Calculated properties

Crystal; Symmetry; Case; Functional; Remark; Maximum zone-center phonon frequency (no LO-TO splitting) [1/cm]; expt.
Ir₂Co₈NiRu; C2; -; PET-OMat-S (machine-learned potential); without LO-TO splitting; 256; -
Cd₇Se₆Te; R3m; -; MACE-MPA-0 (machine-learned potential); without LO-TO splitting; 181; -
Sc3Au2Zn2Ge2; Cm; -; DFT-PBEsol; without LO-TO splitting; 246; -
Ga₄In₃N₇; R3m; -; PET-OMat-S (machine-learned potential); without LO-TO splitting; 562; -
MgZnGe; P6₃/mmc; -; hybrid DFT (HSE06); without LO-TO splitting; 251; -
Nb₃Ru₄Ge₄; Immm; -; SevenNet-l3i5 (machine-learned potential); "doubtful: it relaxed to a cell whose proportions differ from the given one's by over 8%; without LO-TO splitting"; 308; -
ScInGaAlSe₆; R3; -; DFT-PBEsol; without LO-TO splitting; 331; -
Cu₆Si₂O₇; P2/c; -; SevenNet-0 (machine-learned potential); without LO-TO splitting; 1046; -
KRuS₃; R3̄m; -; MACE-MPA-0 (machine-learned potential); without LO-TO splitting; 295; -
Ni₄Ag₃; I4/mmm; -; DFT (r2SCAN); without LO-TO splitting; 260; -
Ga₂Al₂PSb₃; C2; -; MACE-MPA-0 (machine-learned potential); without LO-TO splitting; 374; -
CdSbO₂Cl; C2/m; -; MACE-MPA-0 (machine-learned potential); without LO-TO splitting; 562; -
RbScTe₂; P6₃/mmc; -; DFT (r2SCAN); without LO-TO splitting; 248; -
Li₃N; P6/mmm; -2% biaxial strain in the (0001) plane; r²SCAN+D4; without LO-TO splitting; 683; -
MgYAu2; Amm2; -; hybrid DFT (HSE06); without LO-TO splitting; 191; -
Y₂SiSe; R3̄m; -; DFT-PBEsol; without LO-TO splitting; 313; -
Cs₂NpI₆; Fm3̄m; -; DFT-PBEsol; without LO-TO splitting; 152; -
PdAu3In6; P3m1; -; MACE-MPA-0 (machine-learned potential); without LO-TO splitting; 148; -
Au₂CdSiSe₄; I4̄2m; -; DFT-PBEsol; without LO-TO splitting; 377; -
PtPdZnGa; P4mm; -; PET-OMAD-S (machine-learned potential); without LO-TO splitting; 205; -
In₂AlPAs₂; P3m1; -; PET-OMat-S+D3(BJ) (machine-learned potential); without LO-TO splitting; 373; -
Cu₅HF₄; R3̄m; -; PET-MAD-S 1.6 (machine-learned potential); without LO-TO splitting; 665; -
Ga₂In₂Se₃Te₃; P2/m; -; rVV10; without LO-TO splitting; 187; -
NiCu₆Al₇; P2/m; -; MACE-MPA-0 (machine-learned potential); "doubtful: it relaxed to a cell whose proportions differ from the given one's by over 8%; without LO-TO splitting"; 322; -
In₂Au₂Sn₃; I4/mmm; -; PET-OMat-S (machine-learned potential); without LO-TO splitting; 99; -
CoPt₅Si₃; I4̄m2; -; PET-OMat-S (machine-learned potential); without LO-TO splitting; 393; -
CrFeH; Pmma; -; DFT-PBEsol; without LO-TO splitting; 1378; -
YScAu₂Si₂; P3m1; -; PET-MAD-S 1.6 (machine-learned potential); without LO-TO splitting; 314; -
NiIn₅; I4/mcm; -; MACE-MPA-0 (machine-learned potential); without LO-TO splitting; 164; -
CeRhCoSnSi; Imm2; -; SevenNet-0 (machine-learned potential); without LO-TO splitting; 398; -
MgSc2SnO6; R3; -; DFT-PBEsol; without LO-TO splitting; 632; -
ZrB₁₂; Fm3̄m; +2.4% biaxial strain in the (111) plane, other dimensions held; DFT-PBEsol; without LO-TO splitting; 1048; unstrained ZrB12 (Fm-3m): highest zone-centre phonon 1090 cm⁻¹ (single crystal, polarised Raman scattering)